DFT results

NbMoSi (P-62m) | PET-OMat-S (machine-learned potential) (remark: without LO-TO splitting) | highest zone-center phonon frequency 444 cm⁻¹
Hf2W2AlC3 (P-3m1), +1.5% biaxial strain in the (0001) plane | DFT-r2SCAN | volume 13.5 Å³ per atom
AlTaO4 (P-1), P-1 order with 71% unlike pairs | MACE-MPA-0 (machine-learned potential) | volume 12.1 Å³ per atom [expt.: AlTaO4 (C2/m): volume 11.73 Å³/atom (diffraction)]
wurtzite GaAs | PET-OMAD-S (machine-learned potential) | volume 22.7 Å³ per atom [expt.: GaAs (F-43m): volume 22.59 Å³/atom (diffraction)]
BaCaGa2Bi2 (P2/m) | DFT-PBE (remark: doubtful: it includes the strain energy of another functional's geometry) | formation energy -0.51 eV per atom
cubic perovskite CsCaCl3 | GW (G0W0 from PBE) | calculated smallest direct gap 7.997 eV
WHf2SiO8 (Imm2) | DFT-PBE | density of states within about 0.4 eV of the Fermi level 0.324 states/eV per atom
FeSe (P63mc) | PET-OMat-S (machine-learned potential) (remark: doubtful: it includes the strain energy of another functional's geometry) | energy relative to the P4/nmm structure 345.1 meV/atom